Calculated properties

r2SCAN gives Li2SrO2 in P-3m1 a computed energy gap of 4.74 eV.

PET-MAD-S 1.6 (machine-learned potential) gives CaYCu2Ga4 in Amm2 a bulk elastic modulus of 76 GPa.

r2SCAN predicts that SnHg2Zn3Se6 in C2 has an atomic volume of 21.7 Å³ per atom.

LDA+U gives FeO in P63/mmc (spins parallel) a density of states N(E) averaged over approximately EF ± 0.4 eV of 0.523 states/eV per atom, a spin polarization around the Fermi energy of -96.71 % and a highest spin magnetic moment among all atomic sites of 3.789 Bohr magnetons. In experiments on FeO (Fm-3m), the ordered moment is 4.03 μB (for Fe, for the composition Fe₀.₉₉O, at 8 K, by neutron diffraction, on a powder).

PBEsol gives Zn6STe5 in P3m1 a me* of 0.12 m_e.

PBEsol predicts that PtCoNi6 in Pmm2 has a net spin moment of 0.74 μB/atom.

PBEsol gives CrTe2 in Pnnm (remark: not the ground state) a lattice parameter a of 5.536 Å, a unit cell dimension b of 6.515 Å, a cell parameter along the c axis of 3.847 Å, a ρ of 7.352 g/cc, a mean nearest-neighbor separation of 2.625 Å and a minimum first-shell distance around Cr of 2.625 Å.

SevenNet-0 (machine-learned potential) gives CaIrGaSn in Cmc21 a formation energy from the elements of -0.62 eV/atom.

PET-MAD-S 1.6 (machine-learned potential) gives RbCl in R3m an atomic volume of 36.0 Å³ per atom. As measured, RbCl (Fm-3m) has a volume of 35.60 Å³/atom (diffraction).

AM05 gives Cd5ZnS3Se3 in P3m1 (-0.75% biaxial strain in the (10-10) plane) a directionally averaged hole effective mass (harmonic mean) of 0.290 m_e.

SevenNet-l3i5 (machine-learned potential) gives LiAgHgSiSe4 in Pc a formation energy from the elements of -0.51 eV/atom.

PBEsol predicts that Au3InSbBi in P21/m has a lattice parameter a of 7.104 Å, a unit cell dimension b of 4.325 Å, a cell parameter along the c axis of 8.894 Å, a ρ of 12.74 g/cc, a mean nearest-neighbor separation of 2.791 Å and a ∠(a, c) of the conventional cell of 98.69 °.

PBEsol predicts that TlSbF6 in R-3 has a formation energy from the elements of -2.28 eV/atom.

PET-MAD-S 1.6 (machine-learned potential) gives SnZn5Se5Te in P3m1 a formation energy from the elements of -0.54 eV/atom.

r2SCAN gives Sr2CuO2Cl2 in I4/mmm (on the lattice of Ca2CuO2Cl2) a density of states N(E) averaged over approximately EF ± 0.2 eV of 0.109 states/eV per atom.

HSE06 predicts that Sn3WSe8 in R-3m has a computed energy gap of 0.00 eV.